In1 Rh1 Te2 in R-3m (using the AuRhTe2 cell parameters) was studied in DFT-PBEsol, where its in-plane ρ_0 × λ (⊥ c) equals 16.51 10⁻¹⁶ Ω m² and its ρ × λ parallel to the c axis equals 33.60 10⁻¹⁶ Ω m².
Within DFT-r2SCAN, Mg2 S4 Th1 in Cmmm is found to have a calculated VBM–CBM gap of 2.74 eV.
Within PBEsol+SOC, Ac1 B1 Li2 S3 Se1 in Cm (remark: doubtful: it includes the strain energy of another functional's geometry) is found to have a formation energy from the elements of -1.31 eV atom⁻¹.
Within DFT-r2SCAN, O8 Sc1 V2 Y1 in I-4 is found to have a formation energy from the elements of -3.22 eV atom⁻¹.
Within DFT-PBEsol, Ge1 Si6 Sn3 in R3m (sheared by +3.38% between the [0001] and [11-20] axes) is found to have a lowest zone-center optical phonon frequency (negative if imaginary) of 38.43 cm⁻¹.
Within r2SCAN+D3(BJ), S7 Se1 Sn2 Ta2 in P3m1 (+1.5% strain along the [11-20] axis, no transverse cell relaxation) is found to have a lowest zone-center optical phonon frequency (negative if imaginary) of 16.95 cm⁻¹.
Within MACE-MPA-0 (machine-learned potential), Pb4GeTe5 in I4/mmm is found to have an arithmetic mean of the Voigt and Reuss shear moduli of 21.01 GPa, a Young's modulus (Voigt–Reuss–Hill average) of 53.44 GPa, a C11 of 69.05 GPa, a C12 of 42.53 GPa, a C13 of 9.43 GPa and a C33 of 90.95 GPa.
Within rVV10, Hf1 Pt2 S6 in R-3 is found to have a C33 of 34.06 GPa, a C44 of 12.27 GPa and a Poisson's ratio (Voigt–Reuss–Hill average) of 0.281.
CaAuSi in P4/nmm (on the lattice of CaRhSi) was studied in DFT-r2SCAN, where its mean nearest-neighbour (NN) spacing equals 2.722 Å and its average of the 4 shortest interatomic distances from the Au site equals 2.578 Å.
Within HSEsol, germanium nitride in P31c ((11-20) biaxial strain, ε = +3.6%) is found to have a calculated VBM–CBM gap of 3.28 eV.
Experimentally, unstrained Au5Sn (R32) has a volume of 17.88 Å³/atom (diffraction). Within DFT (LDA), ζ′-Au5Sn (uniaxially strained by +1.5% along [0001]) is found to have a volume of 17.7 A^3/atom.
Cl2 Li1 Rb1 in P4/nmm (uniaxially strained by +1.6% along [001]) was studied in HSE06+BSE, where its E_B of the lowest-lying direct exciton equals 0.878 eV, its lowest bright exciton energy equals 5.492 eV and its index of refraction at 589 nm (excitons included) equals 1.741.
Within DFT-r2SCAN, Sr6SnGeNF in F-43m (on the lattice of Sr6SnPbNF) (remark: without LO-TO splitting) is found to have a highest phonon wavenumber at q = 0 (without LO–TO splitting) of 380 cm⁻¹.
Within PET-OMAD-S (machine-learned potential), Ti2MoNi in P4/mmm (remark: without LO-TO splitting) is found to have a highest phonon wavenumber at q = 0 (without LO–TO splitting) of 297 cm⁻¹.
Ag1 Au1 Sc2 in Fm-3m was studied in r2SCAN-L, where its formation energy from the elements equals -0.50 eV atom⁻¹.
TiNbPt6 in P4/mmm was studied in DFT-r2SCAN, where its volume equals 15.4 A^3/atom.
Ge3Si4C7 in R3m was studied in MACE-MPA-0 (machine-learned potential), where its incompressibility equals 190 GPa.
Within PET-OMat-S (machine-learned potential), Cu7 Rh1 in Fm-3m is found to have a volume of 12.2 A^3/atom.
Bi2In2S3O3 in P1 was studied in rev-vdW-DF2 (remark: doubtful: it includes the strain energy of another functional's geometry), where its formation energy from the elements equals -0.93 eV atom⁻¹.
Within DFT-PBEsol, Nb2GaC MAX phase in P63/mmc (+2.4% biaxial strain in the (11-20) plane) (remark: without LO-TO splitting) is found to have a highest phonon wavenumber at q = 0 (without LO–TO splitting) of 658 cm⁻¹.
Al1 F1 S1 in P3m1 was studied in HSE06+D3, where its volume equals 19.3 A^3/atom.
Within SOGGA, CdHgZn2S4 in P-42m (+5.4% shear strain between [110] and [001]) is found to have a calculated VBM–CBM gap of 0.89 eV.
Cd1 H6 Mg1 Sr1 in P312 was studied in r2SCAN50, where its calculated VBM–CBM gap equals 5.64 eV.
ScTaO4 in C2/c was studied in DFT-HSE06, where its calculated VBM–CBM gap equals 5.44 eV.
Experiment gives unstrained ZnSe (cubic, F-43m) a = 5.668 Å (300 K) and a density of 5.266 g/cm³ (300 K). zinc blende ZnSe (uniaxially strained by +1.5% along [111]) was studied in DFT-r2SCAN, where its unit cell dimension a equals 5.680 Å, its density ρ equals 5.233 g/cm3, its mean nearest-neighbour (NN) spacing equals 2.456 Å, its minimum first-shell distance around Zn equals 2.456 Å, its maximum first-shell Zn–neighbour separation r_max equals 2.470 Å and its mean transverse normal strain equals -0.353 %.
Within PET-OMat-S (machine-learned potential), Ba1 Cu3 Ni2 in P6/mmm (remark: without LO-TO splitting) is found to have a highest phonon wavenumber at q = 0 (without LO–TO splitting) of 239 cm⁻¹.
Ga2 O5 Zn2 in R3m ((10-10) biaxial strain, ε = +1.5%) was studied in DFT-HSE06, where its unit cell dimension a equals 3.155 Å, its lattice parameter c equals 34.17 Å, its density ρ equals 5.832 g/cm3, its mean nearest-neighbour (NN) spacing equals 1.951 Å, its minimum first-shell distance around O equals 1.834 Å and its maximum first-shell O–neighbour separation r_max equals 2.098 Å.
MgAuIn in F-43m was studied in optPBE-vdW, where its C44 equals 18.22 GPa, its Poisson's ratio (Voigt–Reuss–Hill average) equals 0.369, its longitudinal acoustic velocity (polycrystalline average) equals 3.249 km/s, its shear sound speed (polycrystalline) equals 1.481 km/s and its Debye temperature from elastic constants equals 174.0 K.
In experiments on GeTe (R3m), the formation enthalpy is -7.8 kcal/mol (298 K). GeTe in R-3m was studied in rVV10, where its formation energy from the elements equals -0.10 eV atom⁻¹.
C2 Cu1 Li1 V4 in P-6m2 was studied in SOGGA11, where its volume equals 12.6 A^3/atom.
Within PET-OMAD-S (machine-learned potential), N2 S1 Ti2 in P-3m1 is found to have a formation energy from the elements of -1.53 eV atom⁻¹.
Ge1 Si1 in P-3m1 ((0001) biaxial strain, ε = -1.5%) was studied in BEEF-vdW, where its strain energy equals 6.284 meV/atom and its average in-plane stress (σ_xx + σ_yy)/2 (tensile > 0) equals -3.039 GPa.